crystal  space group  system  functional  average volume per atom [Å³ per atom]  experiment
RuNiSn4  R-3m  -  HSE06  20  -
cubic ZrAuGa  #216  -  PET-OMAD-S (machine-learned potential)  20  -
monoclinic TaWSe3S  #6  -  rVV10  21  -
hexagonal RbCdCl3  #194  +1.5% biaxial strain in the (10-10) plane  r²SCAN  30  unstrained RbCdCl3 (Pnma): volume 26.90 Å³/atom (diffraction)
orthorhombic MgZrCo  #63  -  HSE06  18  -
rhombohedral BaNiSi2  #160  -  PBEsol  20  -
A15 Nb3Ge  -  +1.5% uniaxial strain along [001]  PBEsol  17  unstrained Nb3Ge (Pm-3n): volume 17.25 Å³/atom (diffraction)
orthorhombic ordered Mo0.5W0.5Al2  #65  -  PBEsol  15  -
Cu3AuAg8  C2/m  -  SOGGA  15  -
trirutile ZnTa2O6  -  -  r²SCAN  11  ZnTa2O6 (Pbcn): volume 11.32 Å³/atom (diffraction)
CdTi2Mo  P4/mmm  -  PET-OMat-S (machine-learned potential)  18  -
rhombohedral ordered Mg0.25Cd0.75Se0.25Te0.75  #160  -  r²SCAN  33  -